Computed values

Task: estimate the PBE0@PBE result for WMoS3Te in Pm.
Answer: theoretical minimum vertical band gap 2.622 eV

Q: What does HSE06@PBE give for Al₂GaBAs₄ in P-42m?
A: The theoretical Eg is 1.18 eV.

Task: estimate the PBEsol result for a neutral Ge vacancy defect in tetragonal GeS₂ in I-42d (30-atom supercell, Ge-rich conditions).
Answer: energy of formation 2.42 eV

Q: What does PET-OMat-S (machine-learned potential) give for the (111) surface of L12 Fe3Ga in Pm-3m (4.2 Å film)?
A: The E_surf is 1.78 J/m^2.

Task: estimate the LDA result for a (010)-oriented CoFe surface in P2₁/m (film 11.8 angstroms in thickness).
Answer: magnetic moment 2.15 μB per atom

Task: estimate the r2SCAN+rVV10 result for a sheet of MoPtS₃Se in Pm (2L).
Answer: magnetic moment 0.00 μB per atom

Q: What does LDA give for a (110)-oriented B2 CoAl surface (film 12.0 angstroms in thickness)?
A: The E_surf is 2.52 J/m^2.

Task: estimate the HSE06@PBE result for Zn2HfGeO6 in R3.
Answer: theoretical Eg 4.98 eV

Task: estimate the PBEsol result for Sc3BiO4S2 in Amm2.
Answer: average distance d_avg from Sc to the 4 nearest atoms 2.063 angstrom

Experimentally, bulk SrTe (Fm-3m) has a smallest direct gap of 3.6 eV (optical spectroscopy).
Task: estimate the PBE result for the (110) surface of rock-salt SrTe in Fm-3m (7.0 Å film).
Answer: theoretical minimum vertical band gap 0.999 eV

Q: What does PBE give for a (010) film of TiSi (about 8 Å thick, with Zr for the outermost Ti)?
A: The workfunction is 3.30 eV.

Q: What does LDA give for ordered Sc₀.₂₅Al₀.₇₅N in Pm-3m?
A: The K0 is 250 GPa.